Simulation summary

DFT (PBEsol) run on tetragonal Sc5Rh4Cu (P4/mmm) finished: V/N = 16 Å^3/atom
DFT (PBEsol) run on β-NiAl finished: V/N = 12 Å^3/atom [observed: volume 11.96 Å³/atom (diffraction)]
DFT (PBEsol) run on tetragonal VRuCoAl (P4mm) finished: V/N = 12 Å^3/atom
DFT (PBEsol) run on hexagonal InAlS3 (P6_3/mmc), +2% biaxial strain in the (10-10) plane finished: V/N = 21 Å^3/atom
PET-OMat-S (machine-learned potential) run on trigonal MnNiSb2 (P-3m1) (remark: not the ground state) finished: V/N = 19 Å^3/atom
MS-PBEl run on BaHfPd2Sb2 (P-3m1) finished: V/N = 25 Å^3/atom
r2SCAN meta-GGA run on Ruddlesden–Popper Sr3Ti2O7 (I4/mmm) finished: V/N = 13 Å^3/atom [observed: volume 12.92 Å³/atom (diffraction)]
DFT (PBEsol) run on BaRh3Cu2 (P6/mmm) finished: V/N = 17 Å^3/atom